| crystal | symmetry | system | theory | remark | result | experimental value |
|---|---|---|---|---|---|---|
| SnSi2Ge3 | Cm | ordered, space group Cm | PBE+SOC | doubtful: it includes the strain energy of another functional's geometry | total energy with respect to the Imm2-ordered phase 15.37 meV per atom | - |
| NbC | P6_3mc | - | WC | - | theoretical bandgap 0.00 eV | NbC (Fm-3m): band gap = 0 eV (a metal, no gap) |
| MgGeN2 | P3m1 | - | r²SCAN | - | conduction-band effective mass 0.16 mₑ | - |
| GeIn3SbSe7 | P3m1 | - | GGA-PBE | - | theoretical smallest valence-to-conduction band gap at the same k-point 0.509 eV | - |